Computed values

Ti2Mo3Ni (space group Cm), P = 3 GPa; DFT (LDA); DOS near E_F (about ±0.2 eV) 1.131 states/eV per atom
ZnTiAg2 (space group Fm-3m), keeping the ZnTiPt2 lattice; DFT-PBE; DOS near E_F (about ±0.2 eV) 0.465 states/eV per atom; mean Fermi velocity ⟨v_F⟩ 4.265 10⁵ m/s
V2CO2, 2D sheet; DFT-PBEsol; DOS near E_F (about ±0.2 eV) 0.322 states/eV per atom
Ga2NP (space group R3m), P = 3 GPa; DFT (LDA); DOS near E_F (about ±0.2 eV) 0.078 states/eV per atom
Ge9C (space group Cm); DFT-r2SCAN; DOS near E_F (about ±0.2 eV) 0.053 states/eV per atom
CaCu5-type LaCo5; SCAN; DOS near E_F (about ±0.2 eV) 1.232 states/eV per atom; DOS spin polarization near E_F -77.05 %; largest on-site spin moment 1.692 μ_B [experimental value: ordered moment 1.76 μB (for Co, 293 K, time-of-flight neutron powder diffraction)]
AlTaS4 (space group Cmmm); DFT-PBEsol; DOS near E_F (about ±0.2 eV) 0.161 states/eV per atom
Ba3Mg2Bi3 (space group P-4m2), P = 6 GPa; DFT-PBE (remark: doubtful: the average over energy may be far from the value at the Fermi level itself, and can even change the other way); DOS near E_F (about ±0.2 eV) 0.381 states/eV per atom